## CdY2La (P4/mmm, no. 123), in the unit cell of LaY2In
r2SCAN+D3(BJ)-ATM results
DOS within ~0.2 eV of EF: 1.276 states/eV per atom
average vF: 2.699 10⁵ m/s

## Hg3Mg2S5 (R-3m, no. 166)
r2SCAN+SOC results
ΔHf: -0.70 eV atom⁻¹

## Ba4PCl5 (Immm, no. 71)
DFT-PBEsol results
ΔHf: -2.25 eV atom⁻¹

## CdZnFe2Ti8 (I4/mmm, no. 139), +0.75% [001] uniaxial strain
r2SCAN+rVV10 results
calculated bandgap energy: 0.00 eV

## NaBO2 (I-42d, no. 122)
DFT-PBEsol results
Voigt–Reuss–Hill shear modulus: 93.26 GPa
VRH Young's modulus: 232.6 GPa
stiffness matrix element C11: 327.7 GPa
stiffness matrix element C12: 69.65 GPa
stiffness matrix element C13: 106.9 GPa

## InZnZr2 (Pmmm, no. 47)
HISS results
bulk elastic modulus: 105 GPa

## Ag4PtCu (C2/m, no. 12)
DFT-PBEsol results
bulk elastic modulus: 147 GPa

## antiperovskite Mn4N (Pm-3m), +0.5% uniaxial strain along [001]
DFT-HSE06 results
lowest zone-center optical phonon frequency (negative if imaginary): 190.6 cm^-1

## CuPd2Fe (P4/mmm, no. 123), +1.5% [001] uniaxial strain
DFT-HSE06 results
remark: doubtful: the cells may be in different spin or electronic states, so their differences needn't come from the stated change
lowest zone-center optical phonon frequency (negative if imaginary): -134.2 cm^-1

## BiTe (Fm-3m, no. 225), in the unit cell of InTe
WC results
calculated bandgap energy: 0.00 eV

## Ag2Y2Sr3O5Se2 (I4/mmm, no. 139)
DFT-r2SCAN results
ΔHf: -2.54 eV atom⁻¹

## Al5P3As2 (C2)
r2SCAN+rVV10 results
remark: doubtful: it includes the strain energy of another functional's geometry
ΔHf: -0.68 eV atom⁻¹

## Al3La (R-3m, no. 166)
optB86b-vdW results
ΔHf: -0.42 eV atom⁻¹
measured: Al3La (P63/mmc): formation enthalpy = -176 kJ/mol (powder, direct calorimetry)

## Bi2Cd2NaK (P4mm, no. 99)
DFT-r2SCAN results
mean atomic volume: 31.9 Å3/atom

## GaCo4Y (F-43m, no. 216), -2% [001] uniaxial strain
DFT-r2SCAN results
lowest zone-center optical phonon frequency (negative if imaginary): 103.9 cm^-1

## Ir3Mg (Imm2, no. 44), (001)-plane biaxial strain: -2.25%, cell clamped out of plane
DFT-HSE06 results
calculated bandgap energy: 0.00 eV